{"compound": "monazite-type calcium selenate", "system": "Liᵢ[0] defect, 24 atoms per supercell", "method": "B3LYP", "remark": "doubtful", "calculated widest band gap in the vicinity of the Fermi level [eV]": 2.627}
{"compound": "BaSrRu2Te2O12", "space_group": "C2", "method": "hybrid DFT (HSE06)", "crystal density [g/cm³]": 5.477, "mean NN distance [Å]": 2.012, "length of lattice vector a [Å]": 12.32, "lattice parameter b [Å]": 9.073, "length of lattice vector c [Å]": 5.237, "interaxial angle β in the conventional cell [deg]": 115.1}
{"compound": "TiSiO4", "space_group": "F-43m", "system": "neutral O vacancy, 24-atom cell, from the pure elements", "method": "r2SCAN+rVV10", "remark": "doubtful: it includes the strain energy of another functional's geometry", "formation enthalpy [eV]": 6.12}
{"compound": "C49 titanium disilicide(1 1 0) surface", "system": "slab thickness = 6.8 Å", "method": "DFT-PBEsol", "work function φ [eV]": 3.38, "lab value": "TiSi2 (Fddd): work function = 4.53 eV (photoemission in ultrahigh vacuum)"}
{"compound": "Sc₃GeS₂", "space_group": "P-3m1, No. 164", "method": "r2SCAN+D3(BJ)-ATM", "calculated electronic band gap [eV]": 0.00}
{"compound": "CdZnGeO4", "space_group": "Cm", "method": "MACE-MPA-0 (machine-learned potential)", "E_form [eV atom⁻¹]": -1.51}
{"compound": "KNaSn2Cl6", "space_group": "R3", "method": "hybrid DFT (HSE06)", "calculated widest band gap in the vicinity of the Fermi level [eV]": 3.380, "calculated ε(lowest unoccupied) − ε(highest occupied) [eV]": 3.380}
{"compound": "Ga₂S₃ (gallium(III) sulfide)", "space_group": "Cmc2₁, No. 36", "system": "sheet, thickness 1 layer", "method": "DFT (LDA)", "ionization potential (IP) [eV]": 6.63}
{"compound": "potassium lead tin selenide K₂PbSn₂Se₄", "space_group": "C2/m, No. 12", "system": "(0 1 0) surface plane, slab thickness = 8.3 Å", "method": "DFT-PBEsol", "ionization potential (IP) [eV]": 4.01}
{"compound": "yttrium scandium indium selenide Y₂ScIn₃Se₆", "space_group": "C2/m, No. 12", "method": "r2SCAN+rVV10", "remark": "doubtful: it includes the strain energy of another functional's geometry", "E_form [eV atom⁻¹]": -1.46}
{"compound": "WCo2Pt", "space_group": "Cmcm", "method": "MACE-MPA-0 (machine-learned potential)", "G_Hill [GPa]": 141.7, "Hill-averaged Young's modulus [GPa]": 365.1, "frequency of the highest optical mode at Γ in the computed cell [cm⁻¹]": 248.8, "ΔH_mix relative to WCo₃ (P63/mmc) and WPt₃ (P63/mmc) [meV atom⁻¹]": -42.13, "Poisson's ratio (Hill)": 0.289, "longitudinal wave speed cL in a polycrystal [km s⁻¹]": 5.484}
{"compound": "yttrium gold selenide Y₅AuSe₄", "space_group": "I4/m, No. 87", "system": "(1 0 0) surface plane, slab thickness = 18.1 Å", "method": "N12", "calculated electronic band gap [eV]": 0.00}
{"compound": "HgCr₂Se₄ (mercury chromium selenide)", "space_group": "I4₁/amd, No. 141", "system": "Ag_Hg defect, 1 out of 4", "method": "hybrid DFT (HSE06)", "DOS near EF (about ±0.4 eV) [states/eV per atom]": 0.174, "near-EF spin polarization [%]": 45.10, "net magnetic moment of the simulation cell (spin only) [μB]": 23.1, "largest on-site spin moment [μB]": 3.169}
{"compound": "scandium platinum copper silicide Sc₂Pt₃CuSi₄", "space_group": "P-4m2, No. 115", "system": "Ag_Pt defect (12-fold site), 1 out of 12", "method": "HISS", "DOS near EF (about ±0.4 eV) [states/eV per atom]": 0.317}
{"compound": "ZrAu intermetallic", "space_group": "P4/nmm, No. 129", "system": "Ag_Au defect, 1 out of 16", "method": "DFT (r2SCAN)", "DOS near EF (about ±0.4 eV) [states/eV per atom]": 0.509}
{"compound": "RbNaCd₂Bi₂ intermetallic", "space_group": "P4mm, No. 99", "method": "PET-MAD-S 1.6 (machine-learned potential)", "bulk elastic modulus [GPa]": 18}
{"compound": "Rb2TeSe2", "space_group": "Cmc21", "method": "SG4", "elastic Debye temperature θD [K]": 163.1}
{"compound": "W₃Ag intermetallic", "space_group": "Pm-3m, No. 221", "system": "Ag_W[0] defect, 32-site supercell, μ_W at the W-rich limit", "method": "DFT-PBEsol", "formation enthalpy [eV]": -1.11}
{"compound": "TiCoNiCu intermetallic", "space_group": "F-43m, No. 216", "system": "Rh_Ni defect, 1 out of 8", "method": "DFT (LDA)", "remark": "doubtful: it includes the strain energy of another functional's geometry", "substitutional energy [eV]": -0.40}
{"compound": "SbGaO₂Se", "space_group": "P4mm, No. 99", "method": "DFT (r2SCAN)", "volume [A^3/atom]": 16.5}
{"compound": "SrFe₂OSe₂", "space_group": "Pmmn, No. 59", "system": "S_Se defect, 1 out of 8", "method": "hybrid DFT (HSE06)", "remark": "not the ground state", "net magnetic moment of the simulation cell (spin only) [μB]": 32, "largest on-site spin moment [μB]": 3.658}
{"compound": "Ba2ZnNAs", "space_group": "P21/m", "system": "(010) surface, 8.3 Å film", "method": "DFT (r2SCAN)", "electron affinity [eV]": 1.88}
{"compound": "In4GaN5", "space_group": "Imm2", "system": "neutral H interstitial, 30-atom cell, from the pure elements", "method": "r2SCAN+D3(BJ)-ATM", "formation enthalpy [eV]": 0.71}
{"compound": "Ba₂ZnAl₇ intermetallic", "space_group": "P-4m2, No. 115", "system": "V_Ba[0] defect, relative to the pure elements, supercell of 40 atoms", "method": "MACE-MPA-0 (machine-learned potential)", "formation enthalpy [eV]": 3.03}
{"compound": "beryllium cadmium oxide BeCdO₂", "space_group": "I-42d, No. 122", "system": "(1 1 0) surface plane, slab thickness = 9.8 Å", "method": "hybrid DFT (HSE06)", "electron affinity [eV]": 3.58}
{"compound": "Nb₂Rh intermetallic", "space_group": "I4/mcm, No. 140", "system": "(1 0 1) surface plane, slab thickness = 4.0 Å", "method": "DFT-PBEsol", "γ_surf [J/m^2]": 2.52}
{"compound": "ZrCu₂Zn₁₀ intermetallic", "space_group": "P-1, No. 2", "system": "Cd_Zn defect (10-fold site), 1 out of 20", "method": "DFT (r2SCAN)", "substitutional energy [eV]": 0.83}
{"compound": "indium gallium arsenide In₄Ga₃As₇", "space_group": "P1, No. 1", "system": "As_Ga[0] defect (site 2 of 3), relative to the pure elements, supercell of 28 atoms", "method": "MACE-MPA-0 (machine-learned potential)", "formation enthalpy [eV]": 1.53}
{"compound": "Sr₂CuGa intermetallic", "space_group": "R3m, No. 160", "system": "Ca_Sr defect (site 1 of 2), 1 out of 14", "method": "DFT-PBEsol", "substitutional energy [eV]": -0.03}
{"compound": "TaNb2Mo5C8", "space_group": "Pm", "method": "HISS", "remark": "doubtful: it includes the strain energy of another functional's geometry", "ΔH_mix relative to Ta₃NbC₄ (Fmm2) and NbMo₃C₄ (Fmm2) [meV atom⁻¹]": 3.559}
{"compound": "Ba3Si2As4", "space_group": "C2/c", "system": "(001) surface, 6.5 Å film", "method": "hybrid DFT (HSE06)", "electron affinity [eV]": 2.61}
{"compound": "SrCaNI(11-20) surface", "space_group": "R-3m, No. 166", "system": "slab thickness = 7.7 Å", "method": "r2SCAN+D3(BJ)-ATM+SOC", "remark": "doubtful: it includes the strain energy of another functional's geometry", "γ_surf [J/m^2]": 0.64}